First-principles data

PbFCl-type EuOCl [P4/nmm] was studied in the Hubbard-I limit (on PBEsol, with multiplets scaled to measurement), where its charge-transfer energy from the filled bands to the 4f shell equals 3.1 eV and its valence of the lanthanide in the Hubbard-I limit equals 3.
Within r2SCAN+D4, I₄Te₃Zr₂ [Cm] is found to have a density of 5.22 g/cm³ and an energy above competing phases of 40 meV/atom.
Within DFT (r2SCAN), AgAuF₅ [C2/c] is found to have a largest atomic moment of 0.39 μB, a magnetisation of 0.00 T and a lead of parallel spins over the best other order of -39 meV per magnetic atom.
FeCr2O4 [I41/amd] (start: r²SCAN) was studied in spin-polarised G0W0 from r2SCAN, where its margin from the conduction edge up to the lowest empty d level by G0W0 from r2SCAN equals 0.00 eV.
F₇KSc₂ [Cmmm] was studied in DFT (r2SCAN), where its formation energy equals -4.08 eV/atom.
Hf₂Mo₃Re [P6₃/mmc] was studied in DFT (r2SCAN), where its shear modulus equals 68.1 GPa.
Within hybrid DFT (HSE06), AuRb [Pm-3m] is found to have a theoretical band gap of 0.31 eV.
Within r2SCAN+U, Mn₄O₈Ti [C2/m] is found to have a volume of 10.8 Å³/atom.
F₂Mn [I4/m] was studied in r2SCAN+U, where its volume equals 16.6 Å³/atom. Experimentally, F2Mn (P42/mnm) has a volume of 13.10 Å³/atom (diffraction).
BaDyLaMgS₅ [Cmc2₁] was studied in DFT-PBE, where its volume equals 24.7 Å³/atom.
Within DFT-PBE, PbO2 [P321] is found to have a formation energy of -0.65 eV/atom. In experiments on PbO2 (tetragonal, P42/mnm), the formation enthalpy is -277.4 kJ/mol (298 K).
Cu₂S₂Se₂SnZn [Fmm2] was studied in DFT (r2SCAN), where its density equals 5.17 g/cm³, its energy above competing phases equals 21 meV/atom and its cohesive energy equals 3.45 eV/atom.
Within DFT (r2SCAN), As₂NiO₆ [P-31m] is found to have a shear modulus of 97 GPa and a Young's modulus of 245 GPa.
CoO₆Sb₂ [P4₂/mnm] was studied in DFT (r2SCAN), where its formation energy equals -1.52 eV/atom.
Within DFT (r2SCAN), C₂CoTh [Amm2] is found to have a formation energy of -0.33 eV/atom.
Within r2SCAN+rVV10, tetragonal AgI is found to have a density of 6.27 g/cm³ and a cohesive energy of 2.58 eV/atom. Experimentally, AgI (cubic) has a density of 5.683 g/cm³ (303 K). Experimentally, AgI (phase not stated) has a cohesive energy of 2.3 eV per atom.